{"formula": "Zr3O3N2", "sg": "#8", "xc": "r2SCAN", "highest phonon frequency [cm-1]": 849, "highest longitudinal phonon frequency at gamma [cm-1]": 849, "mean phonon frequency [cm-1]": 373, "Debye temperature of the mean phonon frequency [K]": 715, "widest phonon gap [cm-1]": 0, "zero point energy [meV/atom]": 69.3}
{"formula": "Rb2Sn2O3", "sg": "R-3m", "xc": "r2SCAN", "highest phonon frequency [cm-1]": 730, "highest longitudinal phonon frequency at gamma [cm-1]": 730, "mean phonon frequency [cm-1]": 204, "Debye temperature of the mean phonon frequency [K]": 391, "widest phonon gap [cm-1]": 234, "zero point energy [meV/atom]": 37.9}
{"formula": "LiAuF4", "sg": "#15", "xc": "r2SCAN", "highest phonon frequency [cm-1]": 642, "highest longitudinal phonon frequency at gamma [cm-1]": 642, "mean phonon frequency [cm-1]": 293, "Debye temperature of the mean phonon frequency [K]": 562, "widest phonon gap [cm-1]": 90, "zero point energy [meV/atom]": 54.5}
{"formula": "BaNb2O3(PO4)2", "sg": "#167", "xc": "r2SCAN", "highest phonon frequency [cm-1]": 1191, "mean phonon frequency [cm-1]": 443, "Debye temperature of the mean phonon frequency [K]": 850, "widest phonon gap [cm-1]": 14, "zero point energy [meV/atom]": 82.4, "isochoric specific heat at 298 K [J/(g K)]": 0.491}
{"formula": "Ba2SrO3", "sg": "#71", "xc": "r2SCAN", "highest phonon frequency [cm-1]": 433, "highest longitudinal phonon frequency at gamma [cm-1]": 433, "mean phonon frequency [cm-1]": 178, "Debye temperature of the mean phonon frequency [K]": 342, "widest phonon gap [cm-1]": 0, "zero point energy [meV/atom]": 33.1}
{"formula": "Sr2HfSnO6", "sg": "#14", "xc": "r2SCAN", "highest phonon frequency [cm-1]": 790, "mean phonon frequency [cm-1]": 308, "Debye temperature of the mean phonon frequency [K]": 591, "widest phonon gap [cm-1]": 94, "zero point energy [meV/atom]": 57.3, "isochoric specific heat at 298 K [J/(g K)]": 0.356}
{"formula": "hexagonal Mn3Ge", "xc": "r2SCAN", "highest phonon frequency [cm-1]": 272, "mean phonon frequency [cm-1]": 174, "Debye temperature of the mean phonon frequency [K]": 335, "widest phonon gap [cm-1]": 0, "zero point energy [meV/atom]": 32.4, "isochoric specific heat at 298 K [J/(g K)]": 0.395}
{"formula": "PdSiSe3", "sg": "#12", "xc": "r²SCAN+rVV10", "highest phonon frequency [cm-1]": 467, "highest longitudinal phonon frequency at gamma [cm-1]": 467, "mean phonon frequency [cm-1]": 197, "Debye temperature of the mean phonon frequency [K]": 377, "widest phonon gap [cm-1]": 88, "zero point energy [meV/atom]": 36.6}
{"formula": "BiIn2RuO8", "sg": "#65", "xc": "r2SCAN", "remark": "may be too low, without LO-TO splitting", "highest phonon frequency [cm-1]": 742}
{"formula": "Na5ErMo4O16", "sg": "#88", "xc": "r2SCAN", "highest phonon frequency [cm-1]": 952, "highest longitudinal phonon frequency at gamma [cm-1]": 950, "mean phonon frequency [cm-1]": 356, "Debye temperature of the mean phonon frequency [K]": 682, "widest phonon gap [cm-1]": 325, "zero point energy [meV/atom]": 66.2}
{"formula": "Ca2P2Se6", "sg": "#14", "xc": "r2SCAN", "highest phonon frequency [cm-1]": 485, "mean phonon frequency [cm-1]": 185, "Debye temperature of the mean phonon frequency [K]": 354, "widest phonon gap [cm-1]": 137, "zero point energy [meV/atom]": 34.3, "isochoric specific heat at 298 K [J/(g K)]": 0.370}
{"formula": "Sr4IrO6", "sg": "#167", "xc": "r2SCAN", "remark": "may be too low, without LO-TO splitting", "highest phonon frequency [cm-1]": 585}
{"formula": "NH4TcO4", "sg": "I41/a", "xc": "r²SCAN+rVV10", "highest phonon frequency [cm-1]": 3411, "highest longitudinal phonon frequency at gamma [cm-1]": 3411, "mean phonon frequency [cm-1]": 954, "Debye temperature of the mean phonon frequency [K]": 1831, "widest phonon gap [cm-1]": 1561, "zero point energy [meV/atom]": 177.5}
{"formula": "Ca5Te3O14", "sg": "Cmce", "xc": "r2SCAN", "highest phonon frequency [cm-1]": 835}
{"formula": "KCaVO4", "sg": "Cmcm", "xc": "r2SCAN", "highest phonon frequency [cm-1]": 962, "highest longitudinal phonon frequency at gamma [cm-1]": 962, "mean phonon frequency [cm-1]": 345, "Debye temperature of the mean phonon frequency [K]": 662, "widest phonon gap [cm-1]": 298, "zero point energy [meV/atom]": 64.1}
{"formula": "BaCu2O2", "sg": "I41/amd", "xc": "r2SCAN", "highest phonon frequency [cm-1]": 638, "highest longitudinal phonon frequency at gamma [cm-1]": 638, "mean phonon frequency [cm-1]": 241, "Debye temperature of the mean phonon frequency [K]": 463, "widest phonon gap [cm-1]": 185, "zero point energy [meV/atom]": 44.9}
{"formula": "Cs3GaSe3", "sg": "#14", "xc": "r²SCAN+rVV10", "highest phonon frequency [cm-1]": 267, "highest longitudinal phonon frequency at gamma [cm-1]": 267, "mean phonon frequency [cm-1]": 99, "Debye temperature of the mean phonon frequency [K]": 189, "widest phonon gap [cm-1]": 39, "zero point energy [meV/atom]": 18.3}
{"formula": "melilite-type Ba2ZnGe2O7", "xc": "r2SCAN", "highest phonon frequency [cm-1]": 847, "highest longitudinal phonon frequency at gamma [cm-1]": 847, "mean phonon frequency [cm-1]": 331, "Debye temperature of the mean phonon frequency [K]": 636, "widest phonon gap [cm-1]": 164, "zero point energy [meV/atom]": 61.6}
{"formula": "Sr2LaRhO6", "sg": "P21/c", "xc": "r2SCAN", "remark": "has imaginary modes; may be too low, without LO-TO splitting", "highest phonon frequency [cm-1]": 689}
{"formula": "Ca2CuO3", "sg": "Immm", "xc": "r2SCAN", "highest phonon frequency [cm-1]": 702, "highest longitudinal phonon frequency at gamma [cm-1]": 702, "mean phonon frequency [cm-1]": 302, "Debye temperature of the mean phonon frequency [K]": 580, "widest phonon gap [cm-1]": 0, "zero point energy [meV/atom]": 56.2, "experimental value": "Debye temperature = 513 K (polycrystal, calorimetric, heat capacity fit)"}
{"formula": "hexagonal perovskite RbMgH3", "sg": "P63/mmc", "xc": "r2SCAN", "highest phonon frequency [cm-1]": 1332, "mean phonon frequency [cm-1]": 579, "Debye temperature of the mean phonon frequency [K]": 1111, "widest phonon gap [cm-1]": 129, "zero point energy [meV/atom]": 107.7, "isochoric specific heat at 298 K [J/(g K)]": 0.624}
{"formula": "KMnBi", "sg": "P4/nmm", "xc": "r²SCAN+rVV10", "highest phonon frequency [cm-1]": 185, "mean phonon frequency [cm-1]": 109, "Debye temperature of the mean phonon frequency [K]": 209, "widest phonon gap [cm-1]": 6, "zero point energy [meV/atom]": 20.3, "isochoric specific heat at 298 K [J/(g K)]": 0.241}
{"formula": "FeSn2(CN)6", "sg": "#147", "xc": "r²SCAN+rVV10", "highest phonon frequency [cm-1]": 2189, "mean phonon frequency [cm-1]": 557, "Debye temperature of the mean phonon frequency [K]": 1069, "widest phonon gap [cm-1]": 1444, "zero point energy [meV/atom]": 103.6, "isochoric specific heat at 298 K [J/(g K)]": 0.575}
{"formula": "CsSr(N3)3", "sg": "#15", "xc": "r2SCAN", "highest phonon frequency [cm-1]": 2240, "highest longitudinal phonon frequency at gamma [cm-1]": 2239, "mean phonon frequency [cm-1]": 530, "Debye temperature of the mean phonon frequency [K]": 1018, "widest phonon gap [cm-1]": 724, "zero point energy [meV/atom]": 98.6}